Calculated properties

At the DFT (PBEsol) level, Mo3VO8 (Pmm2) shows a mean atomic volume of 17.5 Å³ per atom. At the r²SCAN+D3(BJ) level, C52H46S4 (P-1, no. 2) shows a mean atomic volume of 10.3 Å³ per atom. According to DFT (PBEsol), Co4PtNi4 (I4/mmm, no. 139) (uniaxial strain ε = +2.4% along [100]) has a mean atomic volume of 11.0 Å³ per atom. According to rVV10, C4H5BrClN3 (P-1, no. 2) has a mean atomic volume of 11.8 Å³ per atom. Experimentally, C4H5BrClN3 (P-1) has a volume of 11.97 Å³/atom (158 K, diffraction). According to PET-MAD-S 1.6 (machine-learned potential), NiPdPb2O8 (Imm2, no. 44) has a mean atomic volume of 11.8 Å³ per atom. At the rev-vdW-DF2 level, GaBN2 (P-6m2, no. 187) (at p = 2 GPa) shows a mean atomic volume of 12.0 Å³ per atom. According to PET-OMat-S (machine-learned potential), TiNbMo2O6 (R3, no. 146) (remark: doubtful: it relaxed to a cell whose proportions differ from the given one's by over 8%) has a mean atomic volume of 11.8 Å³ per atom. At the WC level, Sc2PdAg (Fm-3m, no. 225) shows a mean atomic volume of 18.4 Å³ per atom. At the DFT (PBEsol) level, ordered Cd0.6Zn0.4Te (R3m, no. 160) shows a mean atomic volume of 31.7 Å³ per atom. At the rigid-ion Morse (force field) level, CaSc2O4 (Pnma, no. 62) shows a mean atomic volume of 11.8 Å³ per atom. Experimentally, it has a volume of 11.80 Å³/atom (diffraction). At the PET-MAD-S 1.6 (machine-learned potential) level, CsBiSe2 (R3m, no. 160) shows a mean atomic volume of 34.4 Å³ per atom. At the BLYP level, Nb7W6O30 (P3) shows a mean atomic volume of 14.2 Å³ per atom.